Computed values

Q: What does GGA-PBE give for orthorhombic InSc3YN5 (Imm2) (under 15 GPa pressure)?
A: The computed bandgap energy is 0.63 eV.

Task: estimate the GGA-PBE result for an atomically thin sheet of TiSTe (uniaxially strained in-plane by +1.5%, normal to a shortest lattice vector, remaining dimensions unchanged).
Answer: N(E) within ~0.2 eV of E_F 0.284 states/eV per atom

Q: What does PBE+D3(BJ) give for MgZn2O3 (Cmc21) (+1.5% biaxial strain in the (001) plane)?
A: The computed minimum direct energy gap is 1.527 eV.
In the lab, MgZn2O3 (alloy, P63mc) shows a band gap of 3.99 eV (film, optical transmission).

Task: estimate the MACE-MPA-0 (machine-learned potential) result for Au9Ag2NiIn3 (P3m1).
Answer: lowest q = 0 optical phonon frequency ν_opt (minus sign if imaginary) 15.48 cm-1